CsKSe (F-43m) was studied in GGA-PBEsol, where its static dielectric constant equals 6.9. Within HSE, Cd$_{4}$SnS$_{5}$ (I4/mmm, No. 139) (under 0.5 GPa pressure) is found to have a calculated band gap of 0.00 eV. Cu2CdSiS4 (Pmn21) (-0.75% uniaxial strain along [010]) was studied in r²SCAN (remark: without LO-TO splitting), where its highest zone-center phonon equals 519 cm⁻¹. Within GGA-PBEsol, BaCa$_{2}$Pb$_{3}$S$_{6}$ (C2/m, No. 12) is found to have a hole mass (harmonic mean over directions) of 0.339 m_e, a shear modulus (Hill average) of 30.54 GPa, a Young's modulus (Hill average) of 77.55 GPa, a highest zone-centre vibration of the computed cell of 251.4 cm⁻¹, an energy of mixing from CaPbS2 and BaPbS2 in the R-3m structure of 12.74 meV/atom and a Poisson's ratio (Hill average) of 0.269. Within r²SCAN, alpha-Ga$_{2}$O$_{3}$ (R$\bar{3}$c, No. 167) is found to have a lattice constant a of 4.985 Å, a lattice constant c of 13.44 Å, a density of 6.457 g/cm³ and a mean distance to the nearest neighbour of 1.925 Å. In the lab, Ga2O3 (R-3c) shows a = 4.979, c = 13.429 Å (α (corundum type), 297 K, X-ray diffraction) and a density of 6.48 g/cm³ (α, 293 K). CsAuZnSe$_{2}$ (Cmme, No. 67) (shear strain of +1.12% between the [001] and [100] directions) was studied in GGA-PBEsol, where its calculated band gap equals 1.65 eV. cubic BN (-1% (111) biaxial strain) was studied in BLYP+D3(BJ), where its volume equals 5.9 Å³ per atom. In experiments on unstrained BN (F-43m), the volume is 5.91 Å³/atom (diffraction). Ta$_{4}$Nb$_{4}$CoRu (Cmmm, No. 65) was studied in GGA-PBEsol (remark: doubtful: it relaxed to a cell whose proportions differ from the given one's by over 8%), where its density of states within about 0.4 eV of the Fermi level equals 0.759 states/eV per atom, its spin polarisation near the Fermi level equals -0.65 %, its shear modulus (Hill average) equals 64.58 GPa, its Young's modulus (Hill average) equals 176.2 GPa, its highest zone-centre vibration of the computed cell equals 251.3 cm⁻¹ and its largest spin moment on one atom equals 0.430 μB. MgZr$_{3}$N (Pm$\bar{3}$m, No. 221) was studied in mBEEF, where its volume equals 18.2 Å³ per atom. Within r²SCAN, HfZrB4 (Pmmm) is found to have a formation energy of -1.07 eV per atom. Within HISS+SOC, MgAs$_{2}$ (Pna2$_{1}$, No. 33) is found to have a calculated smallest direct gap of 2.186 eV. Within GGA-PBEsol, CsInCdBr$_{6}$ (P312, No. 149) is found to have an elastic constant C33 of 14.80 GPa, an elastic constant C44 of 5.13 GPa, a Poisson's ratio (Hill average) of 0.338, a longitudinal speed of sound in a polycrystal of 2.248 km/s, a transverse speed of sound in a polycrystal of 1.113 km/s and an elastic Debye temperature of 110.3 K.